Simulation summary

Compound & Space group & System & Theory & Result & expt. \\
\hline
MgZn$_{5}$O$_{6}$ & R3 & - & DFT-LDA & a-axis lattice constant 5.547 Å; length of lattice vector c 15.45 Å & - \\
ordered CdS$_{0.5}$Se$_{0.5}$ & P3m1 & Au$_{\mathrm{Cd}}$ (next to 3 S and 1 Se), 1 out of 18 & GGA-PBE & a-axis lattice constant 4.277 Å; length of lattice vector c 6.999 Å; mean dopant-site bond length (CN = 4) 2.556 Å; change in average atomic volume -0.721 % & - \\
TiTaSi$_{4}$ & Amm2 & Ge$_{\mathrm{Si}}$ (site 3 of 4), Ge doping level: 5% & r²SCAN & a-axis lattice constant 3.580 Å; lattice parameter b 3.540 Å; length of lattice vector c 13.78 Å; mean dopant-site bond length (CN = 8) 2.622 Å; change in average atomic volume 0.712 % & - \\
monoclinic WP$_{2}$ & - & - & GGA-PBEsol & a-axis lattice constant 8.455 Å; lattice parameter b 3.147 Å; length of lattice vector c 7.450 Å; volumetric mass density 9.437 g/cc; mean nearest-neighbour distance 2.377 Å; conventional unit cell angle β 119.2 ° & a = 8.49, b = 3.162, c = 7.456 Å (alpha, monoclinic OsGe2-type, single crystal, single-crystal X-ray diffraction, on the paper's own axes), density = 9.3 g/cm³ (α) \\
ordered Sn$_{0.75}$Ge$_{0.25}$O$_{2}$ & P2/m & - & GGA-PBEsol & a-axis lattice constant 4.674 Å; lattice parameter b 3.145 Å; length of lattice vector c 9.387 Å & - \\
ScCu3In2O6 & C2/m & N substituting for O (site 1 of 2), 1 in 18 & GGA-PBEsol & a-axis lattice constant 5.671 Å; lattice parameter b 9.839 Å; length of lattice vector c 6.046 Å; average distance from the dopant site to its nearest neighbor 1.780 Å; change in average atomic volume 0.143 % & - \\
MnNbP$_{2}$ & P-3m1 & - & GGA-PBE & a-axis lattice constant 3.317 Å; length of lattice vector c 6.064 Å; volumetric mass density 6.029 g/cc; mean nearest-neighbour distance 2.396 Å; average distance from Nb to its 6 nearest neighbors 2.547 Å & - \\
AgO & P4$_{2}$/mmc & B$_{\mathrm{O}}$, biaxial ε$_{∥}$ = -0.8% on (001), 25% B & GGA-PBEsol & a-axis lattice constant 3.201 Å; length of lattice vector c 5.527 Å; mean dopant-site bond length (CN = 4) 2.097 Å; change in average atomic volume 0.058 % & - \\
ordered LaTa$_{0.5}$Nb$_{0.5}$O$_{4}$ & C2 & Sr$_{\mathrm{La}}$ (site 1 of 2), 1 out of 4 & r²SCAN & a-axis lattice constant 7.320 Å; lattice parameter b 11.51 Å; length of lattice vector c 5.166 Å; mean dopant-site bond length (CN = 8) 2.563 Å; change in average atomic volume 0.628 % & - \\
ordered Nb$_{0.5}$Ta$_{0.5}$Al$_{3}$ & Cmmm & - & GGA-PBEsol & a-axis lattice constant 5.412 Å; lattice parameter b 8.536 Å; length of lattice vector c 5.412 Å & - \\
Sr$_{2}$ZnN$_{2}$ & I4/mmm & Y$_{\mathrm{Sr}}$, 1 out of 10 & r²SCAN & a-axis lattice constant 3.818 Å; length of lattice vector c 12.74 Å; mean dopant-site bond length (CN = 5) 2.486 Å; change in average atomic volume -2.598 % & - \\
FePtNi$_{6}$ & P4/mmm & - & GGA-PBEsol & a-axis lattice constant 3.549 Å; length of lattice vector c 7.076 Å & - \\
Mg3Cd3SeTe5 & P3m1 & - & r²SCAN & a-axis lattice constant 4.555 Å; length of lattice vector c 22.27 Å & - \\
InGa$_{3}$Al$_{2}$N$_{6}$ & P3m1 & Hg$_{\mathrm{Al}}$ (site 1 of 2), 1 out of 6 & GGA-PBEsol & a-axis lattice constant 3.237 Å; length of lattice vector c 15.84 Å; mean dopant-site bond length (CN = 4) 2.262 Å; change in average atomic volume 2.341 % & - \\
sulvanite Cu$_{3}$NbSe$_{4}$ & - & - & r²SCAN & a-axis lattice constant 5.665 Å & a = 5.654 Å (powder) \\
AgNO$_{2}$ & Imm2 & Hg$_{\mathrm{Ag}}$, 1 out of 8 & r2SCAN+D3(BJ) & a-axis lattice constant 3.165 Å; length of lattice vector c 5.194 Å; mean dopant-site bond length (CN = 3) 2.512 Å; change in average atomic volume 1.667 % & - \\